{"formula": "Li3VO4", "sg": "P2/c", "measured": "Li3VO4 (Pmn21): volume 10.65 Å³/atom (diffraction)", "xc": "PET-OMAD-S (machine-learned potential)", "atomic volume [Å^3/atom]": 8}
{"formula": "Rb2CaMgSb2", "sg": "I4mm", "xc": "DFT (PBEsol)", "remark": "doubtful", "directional harmonic mean hole mass ⟨1/mh*⟩⁻¹ [m₀]": 1.453}
{"formula": "MnTiCl6", "sg": "R-3", "xc": "TASK", "maximum atom-resolved spin moment [μB]": 4.534}
{"formula": "TiLi", "sg": "P4/nmm", "xc": "r2SCAN meta-GGA", "D(E) averaged from about 0.2 eV below to about 0.2 eV above EF [states/eV per atom]": 0.816, "mean carrier speed at the Fermi energy [10⁵ m/s]": 2.724}
{"formula": "Au2AsSe", "sg": "R-3m", "xc": "HSE06 hybrid DFT", "calculated electronic band gap [eV]": 0.0}
{"formula": "MgCd2Te3", "sg": "C2", "case": "[100]–[010] shear strain: +3%", "xc": "HSE06 hybrid DFT", "calculated minimum direct band gap [eV]": 1.588}
{"formula": "CaMgHg2Zn3S7", "sg": "Cm", "xc": "DFT (PBEsol)", "atomic volume [Å^3/atom]": 23}
{"formula": "Ag2HgSiSe4", "sg": "Pmn21", "xc": "WC", "remark": "doubtful: it includes the strain energy of another functional's geometry", "formation enthalpy [eV/atom]": -0.2}
{"formula": "Cd2ZnS2Se", "sg": "P3m1", "case": "under an applied pressure of 1.5 GPa", "xc": "HSE06@PBE", "calculated electronic band gap [eV]": 1.6}
{"formula": "MgPb2Sn2Se5", "sg": "R3m", "case": "on the lattice of MgPb2Sn2S5", "xc": "revTPSS", "D(E) averaged from about 0.2 eV below to about 0.2 eV above EF [states/eV per atom]": 0.050}
{"formula": "PtSi", "sg": "Pnma", "case": "in the PuSi lattice", "measured": "unstrained PtSi (B31, Pnma): band gap 0 eV (a metal, no gap)", "xc": "PBEsol+SOC", "calculated electronic band gap [eV]": 0.0}
{"formula": "In4NPBi2", "sg": "P3m1", "case": "under an applied pressure of 8 GPa", "xc": "WC", "remark": "doubtful", "D(E) averaged from about 0.2 eV below to about 0.2 eV above EF [states/eV per atom]": 0.363}